First-principles data

cubic NiZn7 intermetallic (#225)
functional: GGA-PBEsol
volume: 13 A^3/atom

monoclinic Au5Bi intermetallic (#10)
functional: GGA-PBEsol
volume: 19 A^3/atom

triclinic C7H5Br2NO2 (#2), uniaxial strain ∥ [001]: -3%
functional: r2SCAN+D3(BJ)
volume: 12 A^3/atom
experimental value: unstrained C7H5Br2NO2 (P-1): volume 12.35 Å³/atom (293 K, diffraction)

Ba2PbTe3 (P-3m1), +1% biaxial strain in the (0001) plane
functional: r2SCAN meta-GGA
volume: 41 A^3/atom

hexagonal Pd7Ge3Si (#187)
functional: GGA-PBEsol
volume: 15 A^3/atom

orthorhombic Ta3W3Cr2 intermetallic (#71)
functional: HSE06 hybrid DFT
volume: 16 A^3/atom

LaRhH6 (R-3m)
functional: r2SCAN meta-GGA
volume: 9 A^3/atom

monoclinic SbNO (#9)
functional: AM05
remark: doubtful: it relaxed to a cell whose proportions differ from the given one's by over 8%
volume: 20 A^3/atom

L10 NiFe (P4/mmm)
functional: vdW-DF2
volume: 12 A^3/atom
experimental value: volume 11.49 Å³/atom (diffraction)

tetragonal CaMnAl6 intermetallic (#123)
functional: MACE-MPA-0 (machine-learned potential)
remark: doubtful: it relaxed to a cell whose proportions differ from the given one's by over 8%
volume: 19 A^3/atom

tetragonal aluminum tin sulfide Al2SnS (#122)
functional: GGA-PBEsol
volume: 25 A^3/atom

monoclinic Cu4Ni2SiGeO10 (#8), uniaxial strain ∥ [001]: +1.5%
functional: GGA-PBEsol
remark: doubtful
volume: 11 A^3/atom

GeSc2Te4 (I-4m2)
functional: PET-OMAD-S (machine-learned potential)
volume: 28 A^3/atom

cubic WGa12 intermetallic (#204)
functional: GGA-PBEsol
volume: 17 A^3/atom

monoclinic CsKI2O6 (#6), (001) plane strained biaxially by -0.75%
functional: GGA-PBEsol
volume: 18 A^3/atom

W2SSe3 (P3m1)
functional: rev-vdW-DF2
volume: 20 A^3/atom

InGeP (P3m1), -0.75% biaxial strain in the (0001) plane
functional: GGA-PBEsol
volume: 24 A^3/atom

orthorhombic cobalt zinc tin germanide Co2Zn2SnGe (#38)
functional: r2SCAN meta-GGA
volume: 16 A^3/atom

YLa2O4Cl (P4/mmm)
functional: r2SCAN meta-GGA
volume: 18 A^3/atom

Sc2BiSbSe6 (Cm)
functional: r2SCAN+D3(BJ)
volume: 26 A^3/atom

tetragonal Ag4Cu3Al intermetallic (#139), uniaxial strain ∥ [001]: +2.4%
functional: r2SCAN meta-GGA
volume: 15 A^3/atom

rhombohedral tungsten cobalt platinum silicide W2CoPtSi2 (#166)
functional: GGA-PBEsol
volume: 16 A^3/atom

corundum-type diindium trioxide, uniaxial strain ∥ [1-100]: -3%
functional: PET-MAD-S 1.6+D3(BJ) (machine-learned potential)
volume: 13 A^3/atom
experimental value: unstrained In2O3 (R-3c): volume 12.61 Å³/atom (diffraction)

cubic cobalt silver sulfide Co2AgS4 (#227), at 2.5 GPa
functional: r2SCAN meta-GGA
volume: 16 A^3/atom